| Formula | Space group | System | lab value | Theory | Average volume per atom [A^3/atom] |
|---|---|---|---|---|---|
| Zn(OH)2·3H2O | C2 | - | - | r²SCAN+rVV10 | 7 |
| Ti4O5 | I4/m | - | - | r²SCAN | 10 |
| Cu2Mg3Ni2O8 | P-1 | - | - | r²SCAN | 10 |
| ordered Cs1.25Rb0.75CaCl4 | Pmc21 | - | - | r²SCAN+rVV10 | 34 |
| MgTiNb2S6 | R-3 | - | - | r²SCAN | 19 |
| DySBr | R-3m | - | - | GGA-PBE | 31 |
| K2CuFeCl6 | C2/m | - | - | r²SCAN+rVV10 | 24 |
| Bi3Ga3Cr2O12 | Ia-3d | - | - | r²SCAN+U | 12 |
| Th2ZnAl3 | P6/mmm | - | - | r²SCAN | 23 |
| Ti2Co4GeAs | P4/mmm | - | - | r²SCAN | 12 |
| FeO | P-62m | - | FeO (R-3m): volume = 10.07 Å³/atom (8 K, diffraction) | r²SCAN+U | 10 |
| V4WO13 | Pmm2 | non-spin-polarized | - | r²SCAN | 13 |
| Be4MoN4 | P63/mmc | - | - | r²SCAN | 8 |
| tsumoite (bismuth monotelluride) | - | - | volume = 33.94 Å³/atom (diffraction) | GGA-PBE | 36 |
| ordered ThI0.5Cl3.5 | C2 | - | - | r²SCAN+rVV10 | 31 |
| La2GeI2 | Pmc21 | - | La2GeI2 (P-3m1): volume = 37.29 Å³/atom (diffraction) | r²SCAN+rVV10 | 35 |
| HfFeRu4Ge2 | R-3m | - | - | r²SCAN+rVV10 | 14 |
| LTB | Pmn21 | - | Li2B4O7 (I41cd): volume = 8.89 Å³/atom (diffraction) | r²SCAN | 8 |
| Na2Pd3Tl | P6/mmm | - | - | r²SCAN | 22 |
| antimony(III) oxide | Pnn2 | - | Sb2O3 (Fd-3m): volume = 17.34 Å³/atom (diffraction) | GGA-PBE | 18 |
| Na5Ag2F8 | Immm | - | - | r²SCAN | 13 |
| spinel MnFe2O4 | Fd-3m | - | volume = 10.96 Å³/atom (diffraction) | r²SCAN | 11 |
| Y2ThURu4 | I-42m | - | - | GGA-PBE | 20 |
| Na3MoO3N | Pmn21 | - | volume = 15.96 Å³/atom (diffraction) | r²SCAN | 16 |
| AcOI | P4/nmm | - | - | GGA-PBE | 32 |
| NaGeBr3 | Cmcm | - | - | r²SCAN+rVV10 | 27 |
| LaZnGa | Pnma | - | - | r²SCAN | 22 |
| PbSn2Br6 | R-3 | - | - | r²SCAN+rVV10 | 36 |
| CsK2Zn3Sb3 | P63/mcm | - | - | r²SCAN+rVV10 | 33 |
| GdScWO6 | P-31c | - | - | r²SCAN+U | 13 |
| Cs2FeAuF6 | Fm-3m | - | - | r²SCAN+U | 18 |
| ReO(PO4) | P-1 | - | - | r²SCAN | 13 |